First-principles data

With r2SCAN+rVV10, we obtain for 3R-MoTe2 (R3m) a lowest optical phonon frequency at Γ (imaginary shown as negative) of 120.3 cm⁻¹, an average κ_L at room temperature of 18.07 W/m·K, a κ_L perpendicular to c at room temperature of 26.02 W/m·K and a directionally averaged lattice thermal conductivity at room temperature without isotope scattering of 19.26 W/m·K. Experimentally, MoTe2 (P63/mmc) has a thermal conductivity of 19 W/(m K) (single crystal, in the basal plane, 300 K, beam-offset TDTR).

Calculations on CrPtS2 (R-3m) with DFT (PBEsol) yield a mean density of states in a window of roughly ±0.2 eV centred on E_F of 0.735 states/eV per atom, a mean magnitude of the group velocity on the Fermi surface of 3.071 10⁵ m/s, a spin polarisation in the vicinity of the Fermi level of 37.00 %, a Hill-averaged shear modulus G_H of 73.19 GPa, an aggregate Young's modulus Y (VRH) of 188.6 GPa and a c11 of 183.9 GPa.

With M05-2X, we obtain for RaSr2Se3 (P-3m1) (under biaxial strain of +2% in the (11-20) plane) a calculated VBM–CBM gap of 5.15 eV.

With hybrid DFT (HSE06), we obtain for wurtzite AlP a calculated VBM–CBM gap of 2.68 eV. In experiments on AlP (F-43m), the band gap is 2.52 eV (0 K, indirect).